| compound | symmetry | system | theory | remark | result | expt. |
|---|---|---|---|---|---|---|
| YAlO3 | Imma | -3% uniaxial strain along [100], other dimensions held | r2SCAN meta-GGA | - | static ε_r 18.0 | unstrained YAlO3 (orthorhombic, Pnma): static permittivity = 16 (at 1 MHz) |
| Zn₄SSeTe₂ | Cm, monoclinic | under uniaxial strain of -3% in the [010] direction | PET-OMat-S (machine-learned potential) | without LO-TO splitting | highest-frequency Γ mode without LO–TO splitting 281 cm^-1 | - |
| Sr₃CaPt₄Ga₂ | C2, monoclinic | - | BEEF-vdW | - | volume per atom 24.1 Å^3/atom | - |
| Cr3Si | Pm-3n | - | r2SCAN+rVV10 | - | formation energy -0.18 eV atom⁻¹ | formation enthalpy = -30 kcal/mol (298 K) |
| Ti₃In | I4/mmm, tetragonal | - | SOGGA | - | volume per atom 17.3 Å^3/atom | - |
| orthorhombic NiGe | Pnma | -2% uniaxial strain along [001] | r2SCAN meta-GGA | without LO-TO splitting | highest-frequency Γ mode without LO–TO splitting 281 cm^-1 | - |
| Cs₂PdO₂ | Cmc2₁, orthorhombic | - | DFT (PBEsol) | - | volume per atom 20.0 Å^3/atom | - |
| ZnCd₃SSeTe₂ | Cm, monoclinic | - | DFT (PBEsol) | - | hole conductivity effective mass (directional harmonic mean) 0.158 m₀; G_H 17.17 GPa; VRH Young's modulus 46.26 GPa; highest zone-center phonon frequency of the computed cell 272.9 cm^-1; ΔE_mix vs. I4̄2m Cd₄SSeTe₂ and I4̄2m Zn₄SSeTe₂ 2.983 meV atom⁻¹; ν_H 0.347 | - |
| IrAl | P3m1, trigonal | - | r2SCAN meta-GGA | - | formation energy -0.45 eV atom⁻¹ | IrAl (Pm-3m): formation enthalpy = -185 kJ/mol (give or take 0.018, by direct synthesis calorimetry) |
| irarsite (IrAsS) | P2₁3, cubic | - | DFT-LDA | - | calculated band gap 1.55 eV | - |
| Na₃VS₃Se | R3m, rhombohedral | at the lattice parameters of Ag₃VS₃Se | HSE06 hybrid DFT | without LO-TO splitting | highest-frequency Γ mode without LO–TO splitting 505 cm^-1 | - |
| GaAs | - | - | r2SCAN meta-GGA | - | volume per atom 22.7 Å^3/atom | volume = 22.59 Å³/atom (diffraction) |
| TiGe₃C₄ | P3m1, trigonal | - | PET-MAD-S 1.6 (machine-learned potential) | without LO-TO splitting | highest-frequency Γ mode without LO–TO splitting 748 cm^-1 | - |
| Sc₂ZrPdPt₂ | C2/c, monoclinic | +1% (001) biaxial strain | r2SCAN meta-GGA | - | calculated band gap 0.00 eV | - |
| RbK2Br3 | P-3m1 | - | GW (G0W0@HSE06) | - | calculated band gap 7.42 eV | - |
| InGaSSe | R3m | - | vdW-DF3-opt1 | - | hole conductivity effective mass (directional harmonic mean) 0.259 m₀ | - |